Calculated properties

formula & symmetry & system & functional & result & measured \\
\hline
niobium (Nb) & - & -3% strain along the [001] axis, no transverse cell relaxation & ADP (force field) & energy relative to the unstrained cell 12.52 meV/atom; uniaxial stress, positive in tension -7.711 GPa & - \\
ZrTiVSe6 & Cm & - & HSE06+D3(BJ) & net magnetic moment 0.17 μB/atom & - \\
Cr2 Mo3 & P4/mmm & uniaxial [001] strain of -1.2% & r²SCAN & lattice constant a 3.045 Å; lattice constant c 14.98 Å; density 9.364 g/cm³; mean distance to the nearest neighbour 2.616 Å; shortest distance from Mo to its first shell of neighbours 2.608 Å; longest distance from Mo to its first shell of neighbours 3.200 Å & - \\
Ge1 Ir1 & P2$_1$3 & - & r²SCAN & formation energy -0.15 eV/atom & Ge1 Ir1 (Pnma): formation enthalpy = -66.21 kJ/mol (direct synthesis calorimetry) \\